Q: What does r2SCAN+rVV10 give for LiCu$_4$Mg$_9$BeAl$_5$Te$_{20}$ (P1)?
A: The G-modulus is 18 GPa and the Young's modulus is 48 GPa.

Task: estimate the DFT-r2SCAN result for TiSnF$_6$ (Fm$\bar{3}$m).
Answer: G-modulus 15 GPa and Young's modulus 41 GPa

Q: What does DFT-r2SCAN give for KPb5AlO12 (C2/m)?
A: The G-modulus is 32 GPa and the Young's modulus is 83 GPa.

Task: estimate the r2SCAN+rVV10 result for SrSeO$_3$ (strontium selenite) (Pnma).
Answer: G-modulus 33 GPa and Young's modulus 83 GPa

Q: What does DFT-r2SCAN give for Rb$_5$Ba$_3$WSb$_3$O$_{16}$ (P1)?
A: The G-modulus is 20 GPa and the Young's modulus is 50 GPa.

Task: estimate the DFT-r2SCAN result for Sc$_2$Hf$_4$Ta$_2$C$_7$ (C2/m).
Answer: G-modulus 156 GPa and Young's modulus 372 GPa

Q: What does DFT-r2SCAN give for Li$_2$ZnF$_4$ (P4$_1$22)?
A: The G-modulus is 30 GPa and the Young's modulus is 78 GPa.

Q: What does r2SCAN+D4 give for CuGa$_2$O$_3$(OH) (P2$_1$/m)?
A: The G-modulus is 59 GPa and the Young's modulus is 155 GPa.

Q: What does DFT-r2SCAN give for SrRuO$_3$ (SRO) (R$\bar{3}$)?
A: The G-modulus is 45 GPa and the Young's modulus is 120 GPa.
As measured, SrRuO3 (Pnma) has a shear modulus of 60.1 GPa (sound velocities) and a Young's modulus of 161 GPa (sound velocities).

Q: What does DFT-PBEsol give for Na$_2$PtCuAl$_4$Ge$_2$ (I4/mmm)?
A: The G-modulus is 35 GPa and the Young's modulus is 87 GPa.

Q: What does DFT-r2SCAN give for La$_2$OsPtAl$_2$ (Pmc2$_1$)?
A: The G-modulus is 23 GPa and the Young's modulus is 63 GPa.

Q: What does DFT-r2SCAN give for Ag2Nb3S6 (Cmc21)?
A: The G-modulus is 33 GPa and the Young's modulus is 88 GPa.